First-principles data

TaSe2, 2D sheet / PBEsol / density of states within about 0.2 eV of the Fermi energy 0.602 states/eV per atom
PtTe2, 2D sheet, +2.25% uniaxial strain along a shortest lattice vector / PBE0@PBE / ionization potential (IP) 5.33 eV
MnAuP (P-62m) / SevenNet-l3i5 (machine-learned potential) (remark: doubtful: it relaxed to a cell whose proportions differ from the given one's by over 8%) / E_form 0.10 eV per atom
TiGe (F-43m) / GW (G0W0 from PBE) (remark: doubtful: the step to a band edge, which was taken from another method's bands, may not hold here) / theoretical smallest direct gap 0.441 eV
Cr4ZnSiC2 (P-6m2) / PBEsol / volumetric mass density 6.447 g cm⁻³ / mean nearest-neighbour distance 2.093 Å / lattice parameter along the a axis 2.820 Å / unit-cell parameter c 12.17 Å / average Si-site bond length (12 nearest neighbors) 2.642 Å
cubic Mo4GaSe8 / HSE06 / net spin moment 0.08 Bohr magnetons per atom
SiTi (I-4m2) / PET-MAD-S 1.6 (machine-learned potential) / cell volume per atom 15.8 A^3/atom
Al4Br7 (R-3m) / LDA / E_form -1.00 eV per atom
CaZnZr2O6 (P4/mmm) / MACE-MPA-0 (machine-learned potential) / E_form -2.60 eV per atom
SnSiO4 (Pmn21) / rigid-ion Morse (force field) / cell volume per atom 10.1 A^3/atom
MnFe2Co4Ni5 (Pmmm), +2.4% uniaxial strain along [001] / MACE-MPA-0 (machine-learned potential) / E_strain 2.912 meV per atom / uniaxial stress (+ tensile, − compressive) 3.603 GPa
4H-Si / SCAN / cell volume per atom 20.0 A^3/atom; vs experimental value: Si (Fd-3m): volume 20.02 Å³/atom (300 K, diffraction)
Pr2CrC2 (Pnma) / PBE / lattice parameter along the a axis 6.534 Å / cell length b 5.359 Å / unit-cell parameter c 10.28 Å
CaB2PtO6 (R-3), +1.5% biaxial strain in the (10-10) plane / PBE / cell volume per atom 11.2 A^3/atom
Mg3HgF8 (C2/m) / WC / lowest zone-centre optic mode frequency (negative when imaginary) 53.31 cm⁻¹
HgCr2S4 (Fd-3m), +1% uniaxial strain along [001] / PBE / density of states within about 0.4 eV of the Fermi energy 0.049 states/eV per atom / spin polarization near the Fermi level 39.55 % / maximum local spin moment 3.028 μ_B; vs experimental value: unstrained HgCr2S4 (Fd-3m): ordered moment 2.71 μB (for Cr, 4.2 K)
Cs2YAsSe (P-6m2), +0.8% uniaxial strain along [11-20] / PET-OMat-S (machine-learned potential) (remark: doubtful: it relaxed to a cell whose proportions differ from the given one's by over 8%) / E_strain 0.066 meV per atom / uniaxial stress (+ tensile, − compressive) 0.013 GPa
SnO2 (P3221) / MACE-MPA-0 (machine-learned potential) / cell volume per atom 19.4 A^3/atom; vs experimental value: SnO2 (P42/mnm): volume 11.92 Å³/atom (diffraction)
KBe2BO3F2 (R32), at 20 GPa / r2SCAN / theoretical smallest direct gap 9.589 eV; vs experimental value: KBe2BO3F2 (R32) at ambient pressure: optical gap 9.7 eV (7 K, lowest)
MoS2, sheet, on the lattice of MoSe2 / PBE0@PBE / theoretical energy gap 2.11 eV
Cs2Pb2Br3Cl3 (R-3m), +2% biaxial strain in the (0001) plane / PBEsol+D3(BJ) / E_strain 1.896 meV per atom / mean in-plane stress σ∥ (positive = tensile) 0.444 GPa
SiGe (Imm2), -2% biaxial strain in the (001) plane / Tersoff (force field) / cell volume per atom 20.7 A^3/atom
LiOH (P4/nmm), +2% biaxial strain in the (001) plane / LDA (remark: without LO-TO splitting) / highest Γ-point phonon frequency 3792 cm⁻¹; vs experimental value: unstrained LiOH (P4/nmm): highest zone-centre phonon 3678 cm⁻¹ (powder, infrared absorption)
CuSn4AuBi4 (C2), +2.4% biaxial strain in the (001) plane / SevenNet-0 (machine-learned potential) / cell volume per atom 28.6 A^3/atom